According to GGA-PBEsol, Al3Cu3SiSe8 (P-4) has a V/N of 21.8 A^3/atom.

At the r2SCAN+rVV10+SOC level, AlCd2LiS4 (I-42m) shows a V/N of 22.2 A^3/atom.

At the MACE-MPA-0 (machine-learned potential) level, SnSi2O6 (C2) shows a V/N of 14.9 A^3/atom.

At the GGA-PBEsol level, CrVMoTaC2 (P4mm) shows a V/N of 11.2 A^3/atom.

At the r²SCAN level, rhombohedral Al4C3 shows a V/N of 11.4 A^3/atom. Experimentally, Al4C3 (R-3m) has a volume of 11.42 Å³/atom (diffraction).

According to PET-OMat-S (machine-learned potential), CdSiBi2 (I-42d) has a V/N of 35.2 A^3/atom.

At the SCAN+rVV10 level, In2Ga3AlP2As4 (P1) shows a V/N of 23.4 A^3/atom.

At the GGA-PBEsol level, Zn4CdMgSe4STe (P1) shows a V/N of 24.2 A^3/atom.

At the PET-MAD-S 1.6 (machine-learned potential) level, ordered Mg0.25Zn0.75O (Cmmm) (-3.6% strain applied along the [100] axis) shows a V/N of 9.5 A^3/atom.

At the r²SCAN level, Ru3Ti3C2N4 (P3m1) shows a V/N of 10.1 A^3/atom.

At the r²SCAN level, ZnHg3SeTe3 (Pmm2) ((001) biaxial strain, ε = +0.8%) shows a V/N of 32.3 A^3/atom.

According to CHGNet 0.3.0 (machine-learned potential), antiperovskite SnCa3O (-4.5% strain applied along the [111] axis) has a V/N of 22.7 A^3/atom. Measurements on unstrained SnCa3O (Pm-3m) find a volume of 22.59 Å³/atom (diffraction).